HSEsol run on Cu2Sb in Fm-3m finished: calculated VBM–CBM gap = 0.0 eV [observed: Cu2Sb (P4/nmm): band gap = 0 eV (a metal, no gap)]
HSE06 hybrid DFT run on Ca2ScNbO6 in Fm-3m finished: mean atomic volume = 13 Å³ per atom
AFQMC run on Se2Te in C2 finished: energy of cohesion = 2.542 eV/atom
WC run on ordered Hg0.25Zn0.75Te in Cm finished: conduction-band effective mass = 0.07 m₀
DFT-LDA run on Cs2KInBr2Cl2 in P2/m finished: mean atomic volume = 36 Å³ per atom
MS1 run on ZnInAlSe4 in I-4 finished: ΔH_f = -0.7 eV/atom
r2SCAN meta-GGA run on Ga5AlAs4Sb2 in Pmm2 finished: ΔH_f = -0.4 eV/atom
PET-OMat-S (machine-learned potential) run on TaPt in P4/mmm (remark: without LO-TO splitting) finished: maximum zone-center phonon frequency (no LO-TO splitting) = 160 1/cm